Simulation summary

AlNaO2 in I-42d, tetragonal by r²SCAN => theoretical Eg 4.90 eV
Bi3LiO8 in Immm, orthorhombic by HSE06 with spin-orbit coupling => theoretical Eg 0.51 eV
Al4CsLiSb2Te4 in I-4m2, tetragonal by HSE => theoretical Eg 1.78 eV
InAlSe2 in C2/c by r²SCAN => theoretical Eg 1.63 eV
FO2Ta in R32, rhombohedral by HSE => theoretical Eg 4.83 eV [experiment: FO2Ta (Pm-3m): optical gap 4.1 eV (powder, diffuse reflectance)]
CsN8Sc4YZr2 in R-3m, rhombohedral by r²SCAN => theoretical Eg 0.81 eV
Ga2MgN4Si in Pmn2_1, orthorhombic by r²SCAN+rVV10 => theoretical Eg 3.60 eV
Tl2BaO2 in R-3m by rev-vdW-DF2 => theoretical Eg 1.59 eV
Al12O24SnSr8 in Pm-3m, cubic by HSE => theoretical Eg 1.54 eV
Cu2BeSiTe4 in Pc by HSE => theoretical Eg 1.30 eV
CdMg3Te4 in I-42m, tetragonal by HSE => theoretical Eg 2.85 eV [experiment: CdMg3Te4 (alloy, F-43m): band gap 2.8 eV (film)]
MgMoO6Te in P2_12_12, orthorhombic by DD-r²SCANH with spin-orbit coupling => theoretical Eg 5.01 eV
TaO(AsO4) in C2/c by HSE => theoretical Eg 5.34 eV
Be3LiMg6S14ScZn3 in Pm, monoclinic by HSE => theoretical Eg 2.98 eV
AlCa2O6Sb in P2_1/c, monoclinic by DD-r²SCANH with spin-orbit coupling => theoretical Eg 6.65 eV
Al2B3Cd in P-3m1, trigonal by r²SCAN => theoretical Eg 0.00 eV
β-SSn by HSE => theoretical Eg 0.56 eV [experiment: SSn (orthorhombic distorted rocksalt): band gap 1.1 eV]
La17Cu6CmO36 in C2/m by r²SCAN+U => theoretical Eg 0.22 eV
BeF4K2 in Pnma, orthorhombic by HSE => theoretical Eg 9.45 eV
LaLi3Sb2 in P-3m1, trigonal by HSE => theoretical Eg 0.44 eV
MnU2N3 in Immm by HSE => theoretical Eg 0.00 eV
Ca8Cu7F32Pb in Cmmm, orthorhombic by GGA-PBEsol => theoretical Eg 1.11 eV
Ge4SeTe3 in R3m, rhombohedral by HSEsol => theoretical Eg 0.35 eV
Cs2CuSe4Ta in P2/c, monoclinic by r²SCAN+rVV10 => theoretical Eg 2.10 eV